Relaxed structures from a DFT study of Pt on Al's site in AlP (F-43m)

They can include metastable forms and reference structures, such as a clean host or a free molecule. Learned potentials proposed many of the starting structures, and made any amorphous part.

A periodic cell (Al26P27Pt, charge +1), relaxed in DD-RSH-CAM with forces of up to 0.13 eV/Å left:
54
Lattice="-8.2175 0 8.2175 0 8.2175 8.2175 -8.2175 8.2175 0" pbc="T T T"
Al -5.487 5.526 0.04
Al -2.733 0.082 2.735
Al -2.714 5.41 2.718
Al -8.179 5.523 2.738
Al -8.194 10.912 2.749
Al -5.37 8.139 2.851
P -4.108 4.093 4.11
P -9.566 9.591 4.137
P -6.83 6.831 4.159
Al -2.839 8.153 5.374
Al -5.486 0.083 5.481
Al -5.498 5.41 5.505
Al -10.951 5.485 5.485
Al -8.207 8.205 5.506
Al -10.948 10.964 5.488
Al -5.491 10.973 5.493
P -4.151 6.837 6.831
P -6.87 4.035 6.867
P -9.577 6.833 6.86
P -12.302 9.591 6.868
P -6.852 9.603 6.855
P -9.584 12.348 6.851
Pt -8.219 0.223 8.218
Al -8.216 5.439 8.218
Al -2.726 5.531 8.176
Al -10.933 8.206 8.227
Al -5.5 8.207 8.211
Al -13.695 10.907 8.24
Al -2.742 10.913 8.186
Al -8.215 10.972 8.219
P -9.494 15.179 9.514
P -9.566 4.036 9.566
P -12.28 6.831 9.604
P -6.859 6.834 9.575
P -9.582 9.603 9.58
P -4.13 9.595 9.565
P -6.85 12.35 9.587
P -12.312 12.351 9.581
P -14.957 9.409 9.71
Al -5.483 5.487 10.95
Al -8.225 8.208 10.932
Al -10.943 10.971 10.944
Al -5.484 10.965 10.949
P -9.603 6.836 12.28
P -12.328 9.646 12.326
P -6.87 9.596 12.3
P -15.068 12.354 12.341
P -9.587 12.357 12.309
P -12.326 15.082 12.327
Al -8.258 5.528 13.702
Al -8.251 10.918 13.683
P -9.696 9.437 14.942
P -12.342 12.355 15.07
P -15.149 15.18 15.149

A periodic cell (Al26P27Pt, net moment 1 μB), relaxed in DD-RSH-CAM:
54
Lattice="-8.2175 0 8.2175 0 8.2175 8.2175 -8.2175 8.2175 0" pbc="T T T"
Al -2.691 0.022 2.69
Al -2.741 5.437 2.716
Al -8.187 5.473 2.739
Al -8.2 10.935 2.734
Al -5.451 8.19 2.783
P -4.116 4.084 4.102
P -6.836 6.824 4.131
P -9.579 9.582 4.111
Al -2.785 8.202 5.418
Al -5.484 5.435 5.496
Al -0.04 5.481 5.47
Al -8.215 8.199 5.48
Al -10.972 10.931 5.477
Al -5.486 10.958 5.472
P -9.594 6.841 6.846
P -4.116 6.838 6.834
P -6.851 9.584 6.842
P -9.597 12.306 6.836
P -6.869 4.068 6.851
P -12.349 9.576 6.859
Pt -8.247 0.141 8.194
Al -8.228 5.453 8.209
Al -2.714 5.494 8.188
Al -10.971 8.198 8.219
Al -5.481 8.203 8.204
Al -13.729 10.92 8.245
Al -8.224 10.944 8.213
Al -5.51 13.704 8.232
P -9.457 15.079 9.507
P -9.587 4.068 9.568
P -12.332 6.831 9.592
P -6.858 6.839 9.57
P -9.602 9.583 9.577
P -4.101 9.582 9.559
P -12.327 12.342 9.572
P -6.848 12.305 9.587
P -15.033 9.5 9.665
Al -5.482 5.483 10.948
Al -8.233 8.2 10.939
Al -5.479 10.926 10.948
Al -10.967 10.958 10.945
P -9.611 6.832 12.294
P -12.34 9.607 12.313
P -6.877 9.583 12.315
P -15.07 12.343 12.325
P -9.607 12.35 12.303
P -12.334 15.096 12.318
Al -5.546 8.235 13.731
Al -8.263 10.947 13.678
Al -10.971 13.7 13.69
P -9.666 9.545 14.953
P -12.351 12.346 15.058
P -15.193 15.072 15.152
Al -10.951 10.935 16.381

A periodic cell (Al26P27Pt, charge -1, net moment 2 μB), relaxed in DD-RSH-CAM:
54
Lattice="-8.2175 0 8.2175 0 8.2175 8.2175 -8.2175 8.2175 0" pbc="T T T"
Al -2.72 5.445 2.724
Al -8.234 5.518 2.714
Al -5.44 8.2 2.78
P -4.108 4.098 4.109
P -6.842 6.833 4.125
P -9.582 9.588 4.11
Al -2.776 8.206 5.44
Al -5.492 5.445 5.498
Al -8.213 8.21 5.48
Al -10.947 10.952 5.488
P -4.119 6.837 6.844
P -6.846 9.595 6.849
P -9.586 12.347 6.849
P -6.857 4.059 6.857
P -9.582 6.838 6.852
P -12.327 9.589 6.854
Pt -8.225 0.188 8.211
Al -8.217 5.444 8.218
Al -10.957 8.209 8.221
Al -5.476 8.211 8.217
Al -8.215 10.972 8.22
Al -10.923 13.742 8.236
Al -13.708 10.912 8.264
P -9.524 15.132 9.539
P -9.577 4.059 9.578
P -12.312 6.834 9.594
P -6.851 6.838 9.583
P -9.588 9.595 9.586
P -4.106 9.591 9.582
P -12.317 12.343 9.575
P -6.845 12.347 9.588
P -14.991 9.518 9.667
Al -16.388 10.914 10.949
Al -5.486 10.951 10.949
Al -10.929 16.429 10.931
Al -8.219 8.212 10.956
Al -10.959 10.97 10.961
Al -13.689 13.689 10.962
P -9.59 6.837 12.313
P -12.327 9.605 12.325
P -6.853 9.588 12.328
P -15.075 12.344 12.335
P -9.579 12.347 12.316
P -12.326 15.082 12.326
Al -8.266 10.92 13.7
Al -13.692 10.97 13.693
Al -16.417 13.74 13.726
Al -10.963 13.689 13.692
Al -13.722 16.429 13.723
P -9.67 9.542 14.975
P -12.337 12.345 15.076
P -15.12 15.133 15.124
Al -10.948 10.918 16.385
Al -13.724 13.739 16.418

A periodic cell (Al26P27Pt, charge -2, net moment 1 μB), relaxed in DD-RSH-CAM:
54
Lattice="-8.2175 0 8.2175 0 8.2175 8.2175 -8.2175 8.2175 0" pbc="T T T"
P -4.117 4.093 4.1
P -6.85 6.833 4.083
P -9.586 9.577 4.074
Al -5.489 5.473 5.478
Al -8.219 8.202 5.45
Al -10.965 10.918 5.468
P -6.853 4.087 6.835
P -9.596 6.842 6.837
P -4.091 6.835 6.835
P -12.365 9.577 6.842
P -6.846 9.578 6.831
P -9.601 12.306 6.828
Pt -8.224 0.074 8.203
Al -8.22 5.456 8.205
Al -10.986 8.203 8.209
Al -5.462 8.202 8.203
Al -8.223 10.948 8.207
Al -10.923 13.7 8.237
Al -13.736 10.929 8.267
P -9.51 15.043 9.507
P -9.592 4.091 9.575
P -12.352 6.832 9.576
P -6.852 6.844 9.578
P -15.055 9.579 9.606
P -9.6 9.576 9.579
P -4.084 9.574 9.568
P -12.328 12.329 9.57
P -6.846 12.308 9.583
Al -10.959 5.468 10.938
Al -13.723 8.248 10.926
Al -16.386 10.933 10.919
Al -5.479 10.92 10.943
Al -8.249 13.697 10.917
Al -10.894 16.376 10.884
Al -8.226 8.205 10.965
Al -10.976 10.954 10.962
Al -13.69 13.682 10.956
P -9.595 6.832 12.327
P -12.331 9.566 12.315
P -6.856 9.579 12.337
P -15.074 12.33 12.317
P -9.588 12.329 12.314
P -12.331 15.088 12.314
Al -10.936 8.25 13.702
Al -8.279 10.929 13.711
Al -13.683 10.955 13.67
Al -16.415 13.696 13.713
Al -10.974 13.68 13.675
Al -13.769 16.374 13.746
P -9.61 9.58 15.028
P -12.333 12.329 15.062
P -15.152 15.041 15.123
Al -10.927 10.929 16.366
Al -13.739 13.7 16.393

A periodic cell (Al26P27Pt, charge -3), relaxed in DD-RSH-CAM:
54
Lattice="-8.2175 0 8.2175 0 8.2175 8.2175 -8.2175 8.2175 0" pbc="T T T"
P -4.105 4.112 4.106
P -6.852 6.849 4.093
P -9.592 9.593 4.088
Al -5.488 5.486 5.488
Al -8.218 8.219 5.458
Al -10.947 10.949 5.491
P -6.845 4.09 6.846
P -9.585 6.844 6.846
P -12.347 9.591 6.846
P -6.842 9.594 6.844
P -9.588 12.354 6.848
P -4.091 6.846 6.851
Pt -8.223 0.063 8.213
Al -8.219 5.448 8.221
Al -10.974 8.216 8.216
Al -5.454 8.218 8.219
Al -8.217 10.978 8.217
Al -13.739 10.911 8.285
Al -10.912 13.739 8.285
P -9.592 4.084 9.592
P -6.846 6.847 9.586
P -12.345 6.85 9.583
P -15.074 9.558 9.58
P -9.592 9.595 9.592
P -4.088 9.593 9.594
P -12.33 12.33 9.571
P -6.847 12.352 9.586
P -9.549 15.093 9.559
Al -10.944 5.491 10.944
Al -13.734 8.275 10.922
Al -16.367 10.909 10.916
Al -5.49 10.95 10.948
Al -8.28 13.737 10.916
Al -10.913 16.369 10.916
Al -8.218 8.215 10.976
Al -10.975 10.971 10.981
Al -13.685 13.675 10.968
P -9.584 6.849 12.347
P -12.326 9.569 12.327
P -6.845 9.588 12.344
P -15.08 12.331 12.322
P -9.569 12.33 12.332
P -12.327 15.077 12.325
Al -10.919 8.277 13.735
Al -8.281 10.91 13.738
Al -13.673 10.97 13.676
Al -16.369 13.739 13.74
Al -10.968 13.672 13.685
Al -13.738 16.37 13.738
P -9.575 9.562 15.072
P -12.323 12.329 15.084
P -15.098 15.095 15.099
Al -10.913 10.908 16.367
Al -13.739 13.739 16.37

A periodic cell (Al26P27Pt, charge +1, net moment 2 μB), relaxed in DD-RSH-CAM:
54
Lattice="-8.2175 0 8.2175 0 8.2175 8.2175 -8.2175 8.2175 0" pbc="T T T"
Al -5.465 5.455 0.049
Al -2.71 0.041 2.712
Al -5.471 2.728 2.745
Al -0.024 2.763 2.742
Al -2.747 5.48 2.746
Al -5.473 8.216 2.748
Al -8.168 5.451 2.759
P -4.11 4.103 4.108
P -6.842 6.857 4.113
P -9.577 9.59 4.109
Al -5.508 0.04 5.505
Al -2.747 2.727 5.471
Al -8.197 2.758 5.48
Al -10.949 5.49 5.487
Al -5.471 5.48 5.472
Al -0.052 5.451 5.459
Al -8.213 8.216 5.483
Al -5.475 10.952 5.479
P -6.849 4.131 6.847
P -4.11 6.859 6.841
P -6.841 9.587 6.843
P -9.589 12.297 6.846
P -9.587 6.86 6.85
P -12.33 9.59 6.858
Al -10.949 2.755 8.238
Al -5.482 2.758 8.194
Al -8.216 5.493 8.218
Al -2.752 5.456 8.165
Pt -16.428 8.221 8.223
Al -10.956 8.216 8.222
Al -5.479 8.216 8.214
Al -8.216 10.932 8.218
P -9.522 15.025 9.53
P -9.588 4.132 9.587
P -12.326 6.857 9.593
P -6.848 6.86 9.586
P -15.074 9.587 9.591
P -9.594 9.588 9.591
P -4.105 9.591 9.576
P -12.326 12.334 9.596
P -6.847 12.299 9.589
Al -5.483 5.492 10.949
Al -8.221 8.217 10.953
Al -10.956 10.951 10.96
P -9.594 6.858 12.321
P -12.325 9.595 12.328
P -6.859 9.591 12.327
P -15.053 12.335 12.325
P -9.596 12.334 12.329
P -12.325 15.081 12.328
Al -10.957 8.217 13.692
P -9.573 9.58 15.071
P -12.323 12.333 15.059
P -15.131 15.023 15.12

A periodic cell (Al26P27Pt, charge -1), relaxed in DD-RSH-CAM:
54
Lattice="-8.2175 0 8.2175 0 8.2175 8.2175 -8.2175 8.2175 0" pbc="T T T"
Al -2.773 5.476 2.707
Al -10.86 8.194 2.672
Al -5.527 8.257 2.733
Al -8.184 5.433 2.757
P -4.122 4.091 4.096
P -6.832 6.833 4.117
P -9.582 9.589 4.103
Al -0.052 5.434 5.443
Al -2.785 2.688 5.473
Al -5.461 5.474 5.496
Al -8.214 8.204 5.468
P -6.855 4.112 6.843
P -4.067 6.849 6.845
P -9.608 6.859 6.842
P -6.836 9.577 6.837
P -9.609 12.265 6.825
P -12.397 9.571 6.861
Pt -8.227 0.034 8.213
Al -8.23 5.477 8.207
Al -11.008 8.2 8.218
Al -5.452 8.206 8.207
Al -8.223 10.925 8.213
Al -10.899 13.689 8.21
Al -5.553 13.692 8.2
Al -5.544 2.726 8.267
P -9.419 14.996 9.53
P -9.596 4.113 9.58
P -12.395 6.845 9.58
P -6.847 6.85 9.574
P -15.112 9.599 9.644
P -9.62 9.575 9.578
P -4.051 9.574 9.553
P -12.325 12.343 9.567
P -6.838 12.272 9.595
Al -8.233 8.207 10.945
Al -5.456 10.898 10.944
Al -8.199 2.763 10.96
Al -5.466 5.485 10.95
Al -10.985 10.955 10.957
P -9.614 6.838 12.296
P -12.333 9.575 12.321
P -6.878 9.589 12.323
P -15.055 12.349 12.321
P -9.617 12.346 12.312
P -12.331 15.108 12.32
Al -5.592 8.19 13.748
Al -10.923 8.252 13.689
Al -13.686 10.957 13.678
Al -8.261 10.982 13.683
Al -10.983 13.699 13.691
P -9.561 9.596 14.997
P -12.346 12.34 15.069
P -15.255 14.996 15.104
Al -10.903 10.948 16.366

A periodic cell (Al26P27Pt, net moment 3 μB), relaxed in DD-RSH-CAM:
54
Lattice="-8.2175 0 8.2175 0 8.2175 8.2175 -8.2175 8.2175 0" pbc="T T T"
Al -2.731 2.733 0.013
Al -5.472 5.474 0.009
Al -2.74 0.014 2.74
Al -5.477 2.746 2.741
Al -0.01 2.735 2.734
Al -8.211 5.474 2.745
P -4.109 4.119 4.109
P -6.849 6.855 4.107
P -9.588 9.592 4.114
Al -5.477 0.014 5.478
Al -8.208 2.733 5.486
Al -2.74 2.746 5.476
Al -10.951 5.473 5.484
Al -5.478 5.486 5.476
Al -0.008 5.476 5.475
Al -8.216 8.218 5.48
P -6.847 4.119 6.846
P -9.586 6.853 6.848
P -4.109 6.855 6.848
P -12.32 9.592 6.846
P -6.848 9.593 6.848
P -9.587 12.329 6.847
Al -5.484 2.735 8.204
Al -8.217 5.48 8.218
Al -2.743 5.476 8.207
Al -10.955 8.218 8.219
Al -5.479 8.218 8.217
Al -8.217 10.958 8.218
Pt -8.216 16.422 8.219
P -9.588 4.119 9.589
P -12.326 6.855 9.586
P -6.849 6.853 9.586
P -15.071 9.582 9.581
P -9.586 9.592 9.587
P -4.114 9.592 9.589
P -12.331 12.322 9.59
P -6.848 12.329 9.587
P -9.59 15.06 9.591
Al -10.957 5.486 10.958
Al -5.483 5.475 10.952
Al -13.697 8.22 10.955
Al -8.218 8.218 10.957
Al -10.957 10.953 10.961
P -9.586 6.855 12.327
P -12.324 9.591 12.328
P -6.847 9.592 12.322
P -15.062 12.322 12.322
P -9.588 12.321 12.333
P -12.326 15.059 12.327
Al -10.952 8.22 13.701
Al -13.692 10.953 13.694
P -9.578 9.58 15.076
P -12.319 12.321 15.064
P -15.06 15.059 15.063
